wurtzite CdTe (space group P6_3mc)
functional: PBE
heat of formation: -0.39 eV per atom
expt.: CdTe (F-43m): formation enthalpy -102.6 kJ/mol, or -0.5317 eV/atom (298 K)

HgGa3 (space group P63/mmc)
functional: rVV10
remark: doubtful: it includes the strain energy of another functional's geometry
heat of formation: 0.11 eV per atom

Ti2TaNbO8 (space group Pnc2)
functional: PBEsol
heat of formation: -2.92 eV per atom

SiIn (space group F-43m)
functional: PBE
heat of formation: 0.48 eV per atom

SnPbSi2O8 (space group Pm)
functional: TPSS
remark: doubtful: it includes the strain energy of another functional's geometry
heat of formation: -1.83 eV per atom

ordered MoS0.75Se0.5Te0.75 (space group Pm)
functional: PBE+D3(BJ)
heat of formation: -0.65 eV per atom

ordered In0.5Ga0.25Al0.25Sb (space group Cm)
functional: PBE+D3
heat of formation: -0.13 eV per atom

LiBiI4 (space group C2/m)
functional: PBE+D3(BJ)
heat of formation: -1.01 eV per atom

ordered BaZr0.5Ti0.5O3 (space group P4/mmm)
functional: AM05
heat of formation: -3.30 eV per atom

ordered In0.5GaAl0.5O3 (space group R3)
functional: PBE+D4
remark: doubtful: it includes the strain energy of another functional's geometry
heat of formation: -2.10 eV per atom

ScGa2P2As (space group P-6m2)
functional: LDA
remark: doubtful: it includes the strain energy of another functional's geometry
heat of formation: -0.21 eV per atom

YSc2AlN4 (space group I4/mmm)
functional: PBEsol
heat of formation: -1.66 eV per atom

Ga3PAs2 (space group Imm2)
functional: LDA
heat of formation: -0.36 eV per atom

KLaTiO4 (space group I4mm)
functional: PBEsol
heat of formation: -3.02 eV per atom

hexagonal DyH3O3 (space group P6_3/m)
functional: MACE-MPA-0 (machine-learned potential)
heat of formation: -2.12 eV per atom

ThCr2Si2-type BaPd2As2
functional: PET-OMat-S (machine-learned potential)
heat of formation: -0.74 eV per atom

Y2GeSnO7 (space group Cm)
functional: MACE-MPA-0 (machine-learned potential)
heat of formation: -2.67 eV per atom

ordered Hf0.5Ti0.5 (space group Cm)
functional: r2SCAN
heat of formation: 0.04 eV per atom

BeZnSeTe (space group R3m)
functional: PBEsol
heat of formation: -0.44 eV per atom

Cd5SeTe4 (space group I4/mmm)
functional: r2SCAN
heat of formation: -0.43 eV per atom

ordered W0.75Mo0.25O3 (space group P4/mmm)
functional: WC
remark: doubtful: it includes the strain energy of another functional's geometry
heat of formation: -2.08 eV per atom

Co3PtGeSi3 (space group R3)
functional: r2SCAN
remark: doubtful: it includes the strain energy of another functional's geometry
heat of formation: -0.30 eV per atom

Na3Mg3FeGe4 (space group P6_3mc)
functional: PBE
heat of formation: -0.05 eV per atom

InAlSb2 (space group F-43m)
functional: PBEsol
heat of formation: -0.08 eV per atom

MoZrTi2Si4 (space group Pmmm)
functional: PBEsol
heat of formation: -0.48 eV per atom

delta-NbN
functional: PBEsol
heat of formation: -1.20 eV per atom
expt.: NbN (phase not stated): formation enthalpy -235.9 kJ/mol (298 K)

ordered CsTa0.5Nb0.5O3 (space group P4/mmm)
functional: PBE
remark: doubtful: it includes the strain energy of another functional's geometry
heat of formation: -2.27 eV per atom

Nb3Sn (space group P6_3/mmc)
functional: PBEsol
heat of formation: -0.10 eV per atom
expt.: NbSn0.3333 (alloy, Pm-3n): formation enthalpy -21.59 kJ/mol (298 K, Knudsen effusion mass spectrometry at high temperature)

SnMoSe4 (space group P-3m1)
functional: MACE-MPA-0 (machine-learned potential)
remark: doubtful: it includes the strain energy of another functional's geometry
heat of formation: -0.28 eV per atom

ZnCdGeO3 (space group P4mm)
functional: rev-vdW-DF2
heat of formation: -0.97 eV per atom

Mg4CuO5 (space group I4/mmm)
functional: r2SCAN
remark: doubtful: it includes the strain energy of another functional's geometry
heat of formation: -2.54 eV per atom

ordered NbMoGe1.5Si2.5 (space group Amm2)
functional: PBEsol
heat of formation: -0.45 eV per atom